Simulation summary

* LiFeP in P4/nmm, tetragonal, +1.5% [001] uniaxial strain: r2SCAN V/N 13.3 Å³/atom
* WSSe, sheet, +0.75% uniaxial strain along a shortest lattice vector: PBEsol (remark: doubtful) conduction band minimum below the vacuum level 3.33 eV
* Cu2GaVSe4 in I-4, tetragonal: PET-OMat-S (machine-learned potential) bulk modulus K 62 GPa
* In4P2AsSb in Pmm2, orthorhombic, +0.75% [010] uniaxial strain: PBE+D4 V/N 28.9 Å³/atom
* CdO in F-43m: LAK V/N 17.2 Å³/atom; vs experiment: CdO (Fm-3m): volume = 12.95 Å³/atom (diffraction)
* antifluorite potassium oxide, uniaxially strained by +1.6% along [111], zero transverse strain: PBEsol (remark: without LO-TO splitting) highest Γ-point phonon frequency 202 cm-1
* InGaS2Te in Imm2, orthorhombic: PET-MAD-S 1.6 (machine-learned potential) GH 15.73 GPa, E_Hill 38.77 GPa, ν_VRH 0.233, polycrystalline longitudinal sound velocity 3.223 km/s, isotropic aggregate VS 1.903 km/s, Debye temperature derived from elastic moduli 204.8 K
* titanium dioxide in P4_2/nmc, tetragonal, cell parameters taken from ZrO2: GW (G0W0 from PBE) theoretical minimum vertical band gap 3.096 eV; vs experiment: unstrained TiO2 (anatase, I41/amd): smallest direct gap = 3.98 eV (experiment quoted from earlier work)